Calculated properties

Compound & Symmetry & Functional & Result & measured \\
\hline
As1 Ba1 Bi1 Mg2 & P3m1, trigonal & PBEsol & elastic Debye temperature θ_D 242.9 K & - \\
Fe1 Pd1 Pt2 & P4/mmm, tetragonal & PBEsol & elastic Debye temperature θ_D 320.3 K & - \\
Ti2Pd2GeSi & R3m & PBEsol & elastic Debye temperature θ_D 383.8 K & - \\
HgSnZn2Te4 & C2/m & PBEsol & elastic Debye temperature θ_D 207.1 K & - \\
Br3 F1 Na4 & Pm-3m, cubic & PBEsol & elastic Debye temperature θ_D 241.7 K & - \\
Fe1 P1 Pd1 & P4/nmm, tetragonal & PBEsol & elastic Debye temperature θ_D 382.9 K; DOS spin polarization near E_F -56.84 % & - \\
B2 In1 Nb2 & Cmmm, orthorhombic & HSE06 & elastic Debye temperature θ_D 465.9 K & - \\
ordered In0.2Ga0.4Al0.4N & Imm2, orthorhombic & PET-MAD-S 1.6 (machine-learned potential) & elastic Debye temperature θ_D 637.0 K & - \\
Al2 Mg1 O6 Si1 & R-3, rhombohedral & PBEsol & elastic Debye temperature θ_D 952.5 K & - \\
Cs1 K1 S1 & P4/nmm, tetragonal & PBEsol & elastic Debye temperature θ_D 156.9 K & - \\
Sc2SnP & Cmcm & HSE06 & elastic Debye temperature θ_D 392.2 K & - \\
lonsdaleite (C) & P63/mmc & PET-OMAD-S (machine-learned potential) & elastic Debye temperature θ_D 2153 K & C (diamond, Fd-3m): Debye temperature 1860 K (approximate value) \\
N1 O1 Ti4 & P2/m, monoclinic & HSE06 & elastic Debye temperature θ_D 776.2 K & - \\
Ba1 Mo1 O4 & Cmcm, orthorhombic & r2SCAN & elastic Debye temperature θ_D 222.7 K & Ba1 Mo1 O4 (I41/a): Debye temperature 295 K (calorimetric, relaxation calorimetry at very low temperatures) \\
Ir1 Mo1 Ti1 W1 & F-43m, cubic & PBEsol & elastic Debye temperature θ_D 392.9 K & - \\
Al1 Ga1 Se4 Zn1 & I-4, tetragonal & PET-OMAD-S (machine-learned potential) & elastic Debye temperature θ_D 267.5 K & - \\
C1 Ge3 Si2 & I-4m2, tetragonal & GFN1-xTB (tight binding) & elastic Debye temperature θ_D 390.2 K & - \\
InGa2SbAs2 & Cm & PET-OMat-S (machine-learned potential) & elastic Debye temperature θ_D 258.8 K & - \\
TiZr2Al & I4/mmm & PBEsol & elastic Debye temperature θ_D 390.0 K & - \\
As2 Ge1 Mg1 O8 & C2/m, monoclinic & PBEsol & elastic Debye temperature θ_D 514.0 K & - \\
Au2In2S3Se & C2 & PBEsol & elastic Debye temperature θ_D 167.5 K & - \\
As2 Ba2 Sr1 & P-3m1, trigonal & PBEsol & elastic Debye temperature θ_D 169.8 K & - \\
Co3Pt & Pm-3m & AM05 & elastic Debye temperature θ_D 437.2 K & - \\
KRhS2 & P-3m1 & PBEsol & elastic Debye temperature θ_D 362.3 K & - \\